M11 run on ordered Sn0.25Si0.75 [No. 164] (remark: doubtful) finished: calculated direct band gap = 4.620 eV
DD-r²SCANH run on wurtzite beryllium oxide, +2% uniaxial strain along [11-20], other dimensions held finished: calculated band gap = 11.23 eV [measured: unstrained BeO (wurtzite, P63mc): band gap 10.6 eV]
optB88-vdW run on CaYSeS [No. 160] (remark: without LO-TO splitting) finished: highest-frequency Γ mode without LO–TO splitting = 275 cm-1
HSE06+BSE run on NaAlO2 (sodium aluminate) [No. 122] finished: EB of the lowest-lying direct exciton = 0.904 eV, RI at 589 nm (incl. excitons) = 1.715 [measured: NaAlO2 (Pna21): refractive index 1.566 (at 589 nm)]
DFT (PBEsol) run on Sc6Co4NiPd [No. 139] finished: formation energy from the elements = -0.47 eV atom⁻¹
HSE06 hybrid DFT run on Ga2AlBSb4 [P3m1] finished: mean density of states in a window of roughly ±0.2 eV centred on EF = 0.022 states/eV per atom, arithmetic mean of the Voigt and Reuss shear moduli = 38.66 GPa, isotropic Young's modulus in the Voigt–Reuss–Hill (VRH) scheme = 95.75 GPa, C11 = 112.0 GPa, C12 = 34.73 GPa, C13 = 27.02 GPa
DFT (PBEsol) run on Sc3RuAl3Sn2 [No. 189] (remark: without LO-TO splitting) finished: highest-frequency Γ mode without LO–TO splitting = 374 cm-1
BEEF-vdW run on SrAu2CuGe [No. 44] finished: mean density of states in a window of roughly ±0.2 eV centred on EF = 0.414 states/eV per atom
DFT-LDA run on YHfCu2 [No. 123] finished: volume per atom = 17.5 A^3/atom
HSE06 hybrid DFT run on Cu2ZnI4 [No. 111] finished: formation energy from the elements = -0.60 eV atom⁻¹
r²SCAN-L run on KAlO3 [No. 99] finished: volume per atom = 13.8 A^3/atom
LAK run on Fe2Zn2Ge [P-3m1] (remark: doubtful: it includes the strain energy of another functional's geometry) finished: formation energy from the elements = 0.17 eV atom⁻¹
optB88-vdW run on α-SnO [P4/nmm], -1% uniaxial strain along [110] finished: E_strained − E_unstrained = 0.926 meV atom⁻¹, axial stress under uniaxial loading (tensile positive) = -1.542 GPa
vdW-DF-cx run on 1T-tantalum ditelluride [No. 164] (remark: without LO-TO splitting) finished: highest-frequency Γ mode without LO–TO splitting = 217 cm-1
DFT (PBEsol) run on BaInGa3 [No. 119] finished: mean density of states in a window of roughly ±0.2 eV centred on EF = 0.242 states/eV per atom
DFT (PBEsol) run on CaCo2O6 [No. 162], +0.75% uniaxial strain along [11-20] (remark: without LO-TO splitting) finished: highest-frequency Γ mode without LO–TO splitting = 671 cm-1